First-principles data

| crystal | symmetry | system | observed | theory | remark | result |
|---|---|---|---|---|---|---|
| Sc4NiIn3 | P4/mmm | opposite spins on successive (110) layers | - | GGA-PBEsol | - | volume 19.9 Å³ per atom |
| Hf2Ti2Cu3 | P3m1 | - | - | PET-MAD-S 1.6 (machine-learned potential) | without LO-TO splitting | top optical phonon 277 cm⁻¹ |
| Na2Ta2Se3S | P3m1 | +2% biaxial (0001) strain at constant perpendicular cell length | - | HSE | - | mean distance to the nearest neighbour 2.667 Å; shortest distance from Se to its first shell of neighbours 2.616 Å; longest distance from Se to its first shell of neighbours 2.966 Å |
| ordered Sr0.5Ca0.5Se2 | C2/m | - | - | GGA-PBEsol | - | energy of formation -1.26 eV per atom |
| rhombohedral chromium(III) selenide | R-3 | (0001)-plane biaxial strain: -3% | unstrained Cr2Se3 (M (monoclinic, I2/m), C2/m): density 5.8 g/cm³; unstrained Cr2Se3 (R-3): a = 6.25, c = 17.28 Å (diffraction) | GGA-PBEsol | - | lattice constant a 6.052 Å; lattice constant c 17.67 Å; density 6.062 g/cm³; mean distance to the nearest neighbour 2.461 Å; shortest distance from Se to its first shell of neighbours 2.456 Å; longest distance from Se to its first shell of neighbours 2.534 Å |
| Cd2OSe | P4/nmm | - | - | MS1 | - | energy of formation -0.69 eV per atom |
| Sr2AgO2I | R-3m | - | - | SCAN | - | energy of formation -2.12 eV per atom |
| RbKLiP | P2_1/m | - | - | GGA-PBEsol | - | energy of formation -0.37 eV per atom |